Calculated properties

As measured, Ag2WO4 (Fd-3m) has a band gap of 3.21 eV (powder, diffuse reflectance). γ-silver tungstate (Fd-3m) was studied in r2SCAN meta-GGA, where its calculated band gap equals 2.11 eV.
Within PBE0, normal spinel Mg2TiO4 (Fd-3m) is found to have a calculated band gap of 7.19 eV.
orthorhombic MgGe₂F₆ (Pnnm) was studied in DFT (PBE), where its calculated band gap equals 4.94 eV.
Within DD-RSH-CAM, trigonal Na₃Al(BO₃)₂ (P-3m1) is found to have a calculated band gap of 7.41 eV.
Within HSE06 hybrid DFT, orthorhombic MgBeF₄ (Cmcm) is found to have a calculated band gap of 9.64 eV.
orthorhombic Sc₂O₂(SO₄) (C222) was studied in PBE0, where its calculated band gap equals 6.40 eV.
tetragonal LaFe₄Co₈ (I4/mmm) was studied in r2SCAN meta-GGA, where its calculated band gap equals 0.00 eV.
hexagonal ordered GaSe₀.₅S₀.₅ (P6₃mc) was studied in HSE06 hybrid DFT, where its calculated band gap equals 2.11 eV.
monoclinic KSr₂ScSe₄ (P2/c) was studied in HSE06 hybrid DFT, where its calculated band gap equals 2.60 eV.
Within r2SCANh, trigonal InAl₂P₃ (P3m1) is found to have a calculated band gap of 2.06 eV.
Within DFT (PBE), orthorhombic CrTiN₂ (Imm2) is found to have a calculated band gap of 0.00 eV.
triclinic boron phosphate (BPO₄) (P1) was studied in DD-r2SCANH, where its calculated band gap equals 11.87 eV.
Within r2SCAN meta-GGA, orthorhombic Sr₂CuF₆ (Cmce) is found to have a calculated band gap of 1.52 eV.
monoclinic Li₂CuF₄ (P2/c) was studied in r2SCAN meta-GGA, where its calculated band gap equals 1.82 eV.
K2NiF4 (I4/mmm) was studied in HSE06 hybrid DFT, where its calculated band gap equals 6.37 eV.
Within PBE0, tetragonal Hf₂SiO₆ (I-42m) is found to have a calculated band gap of 5.54 eV.
monoclinic Hg₉Te (P2₁) was studied in DFT (PBEsol), where its calculated band gap equals 0.00 eV.
Within HSE06 hybrid DFT, orthorhombic BeClF (P2₁2₁2₁) is found to have a calculated band gap of 8.18 eV.
Within r2SCAN meta-GGA, MnH2 (I4/mmm) is found to have a calculated band gap of 0.00 eV.
Sr2ScGaO5 (Ima2) was studied in DD-r2SCANH with spin-orbit coupling, where its calculated band gap equals 5.75 eV.
Within r2SCAN meta-GGA, monoclinic cadmium disulfate (CdS₂O₇) (C2) is found to have a calculated band gap of 4.94 eV.
CsMnFeAs2 (Cccm) was studied in r2SCAN meta-GGA, where its calculated band gap equals 0.92 eV.
double perovskite Ba₂NiOsO₆ was studied in r2SCAN+U, where its calculated band gap equals 0.00 eV.
Within DFT (PBEsol), orthorhombic La₂Au₃Al₅ (Ibam) is found to have a calculated band gap of 0.00 eV.